First-principles data

Q: What does WC give for a Sb_Te center (7-fold site) in Na6MnTe4 (space group P63mc) (12.5% Sb)?
A: The calculated largest spacing between adjacent energy levels near the Fermi level is 0.895 eV and the calculated HOMO-LUMO energy gap ΔEHL is 0.153 eV.

Q: What does DFT (PBEsol) give for a neutral Al_In center in ordered In0.25Ga0.25Al0.5P (space group Pm) (32-atom cell)?
A: The calculated largest spacing between adjacent energy levels near the Fermi level is 1.372 eV and the calculated HOMO-LUMO energy gap ΔEHL is 1.372 eV.

Q: What does RPBE give for K substituting for Ba (site 1 of 2) in Ba3HfTi2O9 (space group Pmm2) (1 in 6) (remark: doubtful)?
A: The calculated largest spacing between adjacent energy levels near the Fermi level is 2.397 eV.

Task: estimate the HSE06 hybrid DFT result for a neutral S_W center in a sheet of WS2 (36-atom cell).
Answer: calculated largest spacing between adjacent energy levels near the Fermi level 0.902 eV and calculated HOMO-LUMO energy gap ΔEHL 0.902 eV

Q: What does DFT-LDA give for a neutral v_Tl center in TlCl (space group Fm-3m) (32-atom cell)?
A: The calculated largest spacing between adjacent energy levels near the Fermi level is 2.264 eV and the calculated HOMO-LUMO energy gap ΔEHL is 0.000 eV.
In the lab, undoped TlCl (cubic, Pm-3m) shows a band gap of 3.2 eV.

Q: What does DFT (PBEsol) give for a Hf_Ta center in Ta2O5 (space group Pmmn) (12.5% Hf) (remark: doubtful: the moment doesn't fit the electron count, so bands are partly filled on this k-mesh)?
A: The calculated largest spacing between adjacent energy levels near the Fermi level is 2.082 eV and the calculated HOMO-LUMO energy gap ΔEHL is 0.000 eV.
In experiments on undoped Ta2O5 (phase not stated), the band gap is 3.9 eV.

Task: estimate the r2SCAN meta-GGA result for Mo2SeTe3 (space group P3m1).
Answer: calculated largest spacing between adjacent energy levels near the Fermi level 0.674 eV and calculated HOMO-LUMO energy gap ΔEHL 0.674 eV

Task: estimate the HSE06+D3(BJ)-ATM result for a Ga_Ti center in TiSi2O6 (space group C2) (1 in 4).
Answer: calculated largest spacing between adjacent energy levels near the Fermi level 5.508 eV, calculated HOMO-LUMO energy gap ΔEHL 0.000 eV, total spin moment per cell 1 Bohr magnetons and max. atomic spin moment ms 0.161 Bohr magnetons

Q: What does DFT (PBEsol) give for a neutral Nb_i center in Ba3Sr2Ta2Nb2O15 (space group P3m1) (24-atom cell)?
A: The calculated largest spacing between adjacent energy levels near the Fermi level is 1.399 eV and the calculated HOMO-LUMO energy gap ΔEHL is 0.000 eV.

Task: estimate the DFT (PBE) result for YSc2AlN4 (space group C2/m) (under +1% of biaxial strain in the (100) plane ({0001} on the underlying hexagonal axes)).
Answer: calculated largest spacing between adjacent energy levels near the Fermi level 0.456 eV and calculated HOMO-LUMO energy gap ΔEHL 0.456 eV

Q: What does DFT (PBEsol) give for a neutral H_i center in HfSiO4 (space group Cmmm) (24-atom cell)?
A: The calculated largest spacing between adjacent energy levels near the Fermi level is 2.105 eV and the calculated HOMO-LUMO energy gap ΔEHL is 0.000 eV.
Measurements on undoped HfSiO4 (amorphous) find a band gap of 6.0 eV.

Q: What does PBE+D3(BJ) give for a neutral Al vacancy (next to 4 As) in Al3As2Sb (space group P3m1) (24-atom cell)?
A: The calculated largest spacing between adjacent energy levels near the Fermi level is 0.824 eV and the calculated HOMO-LUMO energy gap ΔEHL is 0.000 eV.

Q: What does PBE0 give for Al3P2As (space group P3m1)?
A: The calculated largest spacing between adjacent energy levels near the Fermi level is 2.784 eV and the calculated HOMO-LUMO energy gap ΔEHL is 2.784 eV.

Q: What does revTPSS give for ordered Ge0.25Si0.75 (space group P21/m)?
A: The calculated largest spacing between adjacent energy levels near the Fermi level is 0.269 eV and the calculated HOMO-LUMO energy gap ΔEHL is 0.269 eV.

Task: estimate the HSEsol result for InBr (space group Cmcm).
Answer: calculated largest spacing between adjacent energy levels near the Fermi level 1.801 eV and calculated HOMO-LUMO energy gap ΔEHL 1.801 eV
In experiments on InBr (Cmcm), the band gap is 2.13 eV (single crystal, 2 K, wavelength-modulated absorption).

Q: What does PBE0@PBE give for Ga5AlN6 (space group R3)?
A: The calculated largest spacing between adjacent energy levels near the Fermi level is 4.216 eV and the calculated HOMO-LUMO energy gap ΔEHL is 4.216 eV.

Q: What does HSE06 hybrid DFT give for a neutral Si-on-Ge antisite (site 3 of 9) in Ge3Si (space group P3m1) (36-atom cell)?
A: The calculated largest spacing between adjacent energy levels near the Fermi level is 0.716 eV and the calculated HOMO-LUMO energy gap ΔEHL is 0.716 eV.

Q: What does HSE06+D3(BJ) give for a neutral Si interstitial in chalcopyrite MgSiAs2 (space group I-42d) (32-atom cell)?
A: The calculated largest spacing between adjacent energy levels near the Fermi level is 1.372 eV and the calculated HOMO-LUMO energy gap ΔEHL is 1.372 eV.
When undoped MgSiAs2 (I-42d) is measured, the optical gap is 1.83 eV (at an unstated temperature).

Q: What does r2SCAN meta-GGA give for a Sb_S center (6-fold site) in AgScS2 (space group R3m) (1 in 14)?
A: The calculated largest spacing between adjacent energy levels near the Fermi level is 0.921 eV and the calculated HOMO-LUMO energy gap ΔEHL is 0.000 eV.

Q: What does PBE0 give for LiC (space group Immm)?
A: The calculated largest spacing between adjacent energy levels near the Fermi level is 5.497 eV and the calculated HOMO-LUMO energy gap ΔEHL is 5.497 eV.

Task: estimate the DFT (PBEsol) result for ordered In0.25Ga0.75P (space group R3m) (under +3% of biaxial strain in the (0001) plane ({111} on the underlying cubic axes)).
Answer: calculated largest spacing between adjacent energy levels near the Fermi level 0.711 eV and calculated HOMO-LUMO energy gap ΔEHL 0.711 eV

Q: What does DFT (PBE) give for α-quartz GeO2 (space group P3221)?
A: The calculated largest spacing between adjacent energy levels near the Fermi level is 3.100 eV and the calculated HOMO-LUMO energy gap ΔEHL is 3.100 eV.
As measured, it has a band gap of 6.6 eV (hexagonal, quartz type).

Q: What does DFT (PBE) give for ordered Mg0.5Zn0.5O (space group R-3m)?
A: The calculated largest spacing between adjacent energy levels near the Fermi level is 2.665 eV and the calculated HOMO-LUMO energy gap ΔEHL is 2.665 eV.
Measurements on Mg0.5Zn0.5O (alloy, P63mc) find a band gap of 4.5 eV (film).

Task: estimate the DFT-LDA result for a neutral v_O center (next to 2 Nb) in 1:2 ordered perovskite Ba3MgNb2O9 (30-atom cell).
Answer: calculated largest spacing between adjacent energy levels near the Fermi level 2.001 eV and calculated HOMO-LUMO energy gap ΔEHL 0.000 eV